First-principles data

According to rigid-ion Morse (force field), hexagonal zinc metatitanate (+2.4% biaxial strain parallel to (11-20), zero out-of-plane strain) has an energy relative to the unstrained cell of 12.74 meV/atom and a mean in-plane stress, positive in tension of 7.557 GPa.
At the LDA level, orthorhombic SnSi2CGe2 [Imm2] (uniaxial strain ∥ [010]: +1.6%) shows a volume of 18.8 Å³/atom.
According to PBE, rutile magnesium difluoride (uniaxial strain ∥ [110]: -0.8%) (remark: without LO-TO splitting) has a highest zone-center phonon frequency of 499 cm-1. As measured, unstrained MgF2 (rutile, P42/mnm) has a highest zone-centre phonon of 511.2 cm⁻¹ (single crystal, 300 K, Raman spectroscopy).
According to SevenNet-l3i5 (machine-learned potential), cubic NiTi2 [Fm-3m] has a bulk modulus of 86 GPa.